Simulation summary

formula, symmetry, functional, theoretical smallest direct gap [eV], measured
tetragonal Hg2 S1 Te1, P4̄m2, SOGGA11-X, 1.411, -
rhombohedral MgTe (magnesium telluride), R3̄m, DFT (LDA), 1.975, MgTe (F-43m): band gap = 3.6 eV